Computed values

r²SCAN gives FePt (space group #166) (remark: not the ground state) a density of electronic states g(E) within roughly 0.4 eV on either side of the Fermi level of 0.785 states/eV per atom and a maximum atom-resolved spin moment of 3.008 μB. As measured, FePt (P4/mmm) has an ordered moment of 2.8 μB (for Fe). GGA-PBEsol gives Co<sub>7</sub>Mo<sub>3</sub>Ti<sub>3</sub> (space group #160) (+1.5% (11-20) biaxial strain) a density of electronic states g(E) within roughly 0.4 eV on either side of the Fermi level of 1.247 states/eV per atom and an average in-plane stress (σ<sub>xx</sub> + σ<sub>yy</sub>)/2 (tensile > 0) of 6.570 GPa. GGA-PBEsol predicts that TiSn (space group P-6m2) has a density of electronic states g(E) within roughly 0.4 eV on either side of the Fermi level of 1.335 states/eV per atom. r²SCAN predicts that NiGa4 (space group I4/mmm) has a density of electronic states g(E) within roughly 0.4 eV on either side of the Fermi level of 0.402 states/eV per atom. LDA predicts that AlB<sub>2</sub>N<sub>3</sub> (space group #156) (remark: doubtful) has a density of electronic states g(E) within roughly 0.4 eV on either side of the Fermi level of 0.182 states/eV per atom. SCAN predicts that MoReS3Se (space group P-6m2) has a density of electronic states g(E) within roughly 0.4 eV on either side of the Fermi level of 0.359 states/eV per atom. GGA-PBE predicts that Nb<sub>3</sub>TiC<sub>2</sub>N<sub>2</sub> (space group #156) (+1% equibiaxial strain in (0001), other strain components zero) has a density of electronic states g(E) within roughly 0.4 eV on either side of the Fermi level of 0.540 states/eV per atom, an elastic strain energy of 4.337 meV atom⁻¹ and an average in-plane stress (σ<sub>xx</sub> + σ<sub>yy</sub>)/2 (tensile > 0) of 6.327 GPa. r²SCAN predicts that NiPt<sub>3</sub>Ge<sub>2</sub>Si<sub>2</sub> (space group #6) has a density of electronic states g(E) within roughly 0.4 eV on either side of the Fermi level of 0.279 states/eV per atom. LDA gives Rh<sub>3</sub>OsB<sub>8</sub> (space group #38) (-2.4% equibiaxial strain in (001), other strain components zero) a density of electronic states g(E) within roughly 0.4 eV on either side of the Fermi level of 0.408 states/eV per atom, an elastic strain energy of 23.01 meV atom⁻¹ and an average in-plane stress (σ<sub>xx</sub> + σ<sub>yy</sub>)/2 (tensile > 0) of -18.36 GPa. rev-vdW-DF2 gives PdSe<sub>2</sub> (space group #205) (-1.5% (010) biaxial strain) a density of electronic states g(E) within roughly 0.4 eV on either side of the Fermi level of 0.588 states/eV per atom, an elastic strain energy of 1.977 meV atom⁻¹ and an average in-plane stress (σ<sub>xx</sub> + σ<sub>yy</sub>)/2 (tensile > 0) of -0.885 GPa. r²SCAN predicts that ordered WGe<sub>0.25</sub>Si<sub>1.75</sub> (space group #38) has a density of electronic states g(E) within roughly 0.4 eV on either side of the Fermi level of 0.106 states/eV per atom. GGA-PBEsol predicts that Ga<sub>2</sub>Co<sub>6</sub>Mn<sub>3</sub>Ge (space group #164) has a density of electronic states g(E) within roughly 0.4 eV on either side of the Fermi level of 0.511 states/eV per atom and a maximum atom-resolved spin moment of 2.764 μB. GGA-PBEsol gives PdFe<sub>2</sub>Ru (space group #123) (remark: doubtful) a density of electronic states g(E) within roughly 0.4 eV on either side of the Fermi level of 1.226 states/eV per atom and a maximum atom-resolved spin moment of 3.010 μB. rev-vdW-DF2 predicts that Sn<sub>2</sub>ReMoTe<sub>8</sub> (space group #156) has a density of electronic states g(E) within roughly 0.4 eV on either side of the Fermi level of 0.551 states/eV per atom and a DOS spin polarization near E<sub>F</sub> of 1.67 %. GGA-PBE predicts that Mo<sub>2</sub>C (space group #60) (+3% equibiaxial strain in (001), other strain components zero) has a density of electronic states g(E) within roughly 0.4 eV on either side of the Fermi level of 0.626 states/eV per atom, an elastic strain energy of 42.55 meV atom⁻¹ and an average in-plane stress (σ<sub>xx</sub> + σ<sub>yy</sub>)/2 (tensile > 0) of 17.29 GPa. LDA predicts that CoPt7Ni6 (space group C2/m) has a density of electronic states g(E) within roughly 0.4 eV on either side of the Fermi level of 1.509 states/eV per atom, a DOS spin polarization near E<sub>F</sub> of -25.68 % and a maximum atom-resolved spin moment of 1.761 μB.